First-principles data

1. IrInBi intermetallic (space group F-43m, no. 216), (1 1 0) surface plane, 6.8 Å film: DFT-PBEsol density of states within about 0.2 eV of the Fermi level 0.653 states/eV per atom
2. Mo<sub>3</sub>SeS<sub>5</sub>, two-dimensional crystal: SCAN (remark: doubtful) ionization potential 5.92 eV
3. LaWB<sub>4</sub> (lanthanum tungsten boride) (space group Cmmm, no. 65): PET-MAD-S 1.6 (machine-learned potential) bulk modulus 183 GPa
4. zinc-blende BeSe (space group F-43m, no. 216), As-on-Se substitution (AsSe), 1 in 27: TPSS (remark: doubtful) net spin moment of the cell 0.250 μB, largest spin moment on one atom 0.054 μB
5. ScNbO<sub>4</sub> (scandium niobium oxide) (space group Pmc2<sub>1</sub>, no. 26), neutral missing O atom (VO) (site 4 of 4), 24-atom cell, from the pure elements: DFT-PBE formation energy 4.93 eV
6. Fe<sub>3</sub>Sn intermetallic (space group Fm-3m, no. 225): DFT-PBEsol density of states within about 0.4 eV of the Fermi level 0.878 states/eV per atom, spin polarisation near the Fermi level -35.65 %, largest spin moment on one atom 2.586 μB [measured: Fe3Sn (P63/mmc): ordered moment 2.27 μB (single crystal, for Fe, 2 K, SQUID saturation magnetisation per Fe)]
7. MgZn3S3Te (space group P3m1), I substituting for Te, 1 in 4: DFT-PBEsol substitution energy 0.83 eV
8. GeC<sub>3</sub>Si<sub>4</sub>O<sub>16</sub> (space group C2, no. 5): MACE-MPA-0 (machine-learned potential) formation energy -2.04 eV per atom
9. α-cristobalite GeO<sub>2</sub>, (0 0 1) surface plane, 7.3 Å film: HSE03 calculated smallest direct gap 3.498 eV [measured: bulk GeO2 (rutile, P42/mnm): band gap 4.68 eV (10 K, optical absorption)]
10. tetragonal rutile VO<sub>2</sub>: DFT-PBEsol density of states within about 0.4 eV of the Fermi level 0.536 states/eV per atom, spin polarisation near the Fermi level 71.58 %, largest spin moment on one atom 0.802 μB
11. MoB<sub>2</sub> (molybdenum boride), slab model of the (11-20) surface, about 11 Å thick, with Cr for the outermost Mo: rev-vdW-DF2 density of states within about 0.2 eV of the Fermi level 0.469 states/eV per atom, spin polarisation near the Fermi level 3.36 %, largest spin moment on one atom 1.975 μB
12. ordered Ga<sub>0.2</sub>Al<sub>0.8</sub>As<sub>0.6</sub>Sb<sub>0.4</sub> (space group R3m, no. 160): PET-OMat-S (machine-learned potential) (remark: without LO-TO splitting) highest zone-center phonon frequency 360 cm⁻¹
13. Cr<sub>2</sub>In intermetallic (space group I4/mmm, no. 139), (1 1 0) surface plane, 8.5 Å film: DFT (r2SCAN) density of states within about 0.2 eV of the Fermi level 0.601 states/eV per atom
14. SrMg<sub>2</sub>N<sub>2</sub> (strontium magnesium nitride) (space group P-3m1, no. 164), S-on-N substitution (SN), 1 in 12: AM05 calculated widest gap near the Fermi level 1.556 eV, calculated gap between filled and empty levels 0.000 eV
15. γ-CuCl: DFT-PBEsol longitudinal speed of sound in a polycrystal 4.142 km/s, transverse speed of sound in a polycrystal 1.515 km/s, elastic Debye temperature 193.4 K [measured: longitudinal speed of sound 3.512 km/s (zincblende, Hill average from single-crystal stiffnesses, ultrasonic pulse), transverse speed of sound 1.456 km/s (zincblende, Hill average from single-crystal stiffnesses, ultrasonic pulse), Debye temperature 240 K (sphalerite, 300 K)]
16. AlN (aluminum nitride) (space group Cmc2<sub>1</sub>, no. 36), Cd-on-Al substitution (CdAl), under +3% of biaxial strain in the (10-10) plane, 12.5% Cd: DFT (r2SCAN) calculated widest gap near the Fermi level 2.939 eV, calculated gap between filled and empty levels 0.000 eV [measured: undoped AlN (adamantine, P63mc): band gap 6.2 eV (300 K)]
17. ordered TiTa<sub>0.5</sub>Nb<sub>0.5</sub>Al<sub>6</sub> (space group Pmmm, no. 47), neutral missing Al atom (VAl) (site 1 of 6), 32-atom cell, from the pure elements: DFT-PBEsol formation energy 2.49 eV
18. HfGeSi4N8 (space group R3m): DFT (LDA) volume 9.3 Å³ per atom
19. CrMnAlSb (chromium manganese aluminum antimonide) (space group P2<sub>1</sub>, no. 4), (0 0 1) surface plane, 9.9 Å film: DFT-PBEsol (remark: doubtful: it includes the strain energy of another functional's geometry) surface energy 1.33 J/m²
20. ordered Si<sub>0.25</sub>Ge<sub>0.75</sub> (space group R3m, no. 160), (11-20) surface plane, 4.0 Å film, hydrogen-capped: HSE06@PBE ionization potential 5.38 eV
21. ordered TlGaSe<sub>0.5</sub>S<sub>1.5</sub> (space group Pma2, no. 28): DFT-PBEsol mean electron effective mass 0.31 electron masses
22. GaS (gallium sulfide) (space group R-3m, no. 166), Cl-on-S substitution (ClS), under +2.4% of biaxial strain in the (0001) plane, 1 in 32: PET-OMAD-S+D3(BJ) (machine-learned potential) substitution energy 0.43 eV
23. ZrPtSi<sub>2</sub> (zirconium platinum silicide) (space group Pmn2<sub>1</sub>, no. 31): MACE-MPA-0 (machine-learned potential) bulk modulus 150 GPa
24. FeB-type HfSi (space group Pnma), (100) surface, 6.8 Å film: DFT (r2SCAN) density of states within about 0.2 eV of the Fermi level 0.401 states/eV per atom
25. AgCuIn<sub>2</sub>S<sub>4</sub> (silver copper indium sulfide) (space group I-4, no. 82), (1 0 0) surface plane, 11.2 Å film: PBE+D3(BJ) calculated band gap 0.98 eV
26. α-Cr: DFT (r2SCAN) (remark: doubtful) volume 11.2 Å³ per atom [measured: volume 11.99 Å³/atom (diffraction)]
27. LuTe<sub>2</sub> (lutetium telluride) (space group P4/nmm, no. 129), neutral missing Te atom (VTe) (5-fold site), 24-atom cell, Te-rich: DFT-PBE (remark: doubtful: it includes the strain energy of another functional's geometry) formation energy 3.20 eV
28. SnSi3 (space group P-4m2), neutral Si vacancy (next to 4 Si), 32-atom cell, Si-rich: DFT (r2SCAN) (remark: doubtful: it includes the strain energy of another functional's geometry) formation energy 3.93 eV
29. ordered AlP<sub>0.5</sub>As<sub>0.5</sub> (space group Pmn2<sub>1</sub>, no. 31), (1 1 0) surface plane, 3.4 Å film: PW91 (remark: doubtful: it includes the strain energy of another functional's geometry) surface energy 0.57 J/m²
30. AgCuO (silver copper oxide) (space group P4<sub>3</sub>22, no. 95): DFT-PBEsol volume 15.0 Å³ per atom
31. NbZr<sub>2</sub>CN<sub>2</sub> (space group Cm, no. 8): DFT (r2SCAN) (remark: doubtful: it includes the strain energy of another functional's geometry) formation energy -1.08 eV per atom
32. Ba2LaNbO6 (space group C2/m), (010) surface, 6.1 Å film: PW91 electron affinity 2.43 eV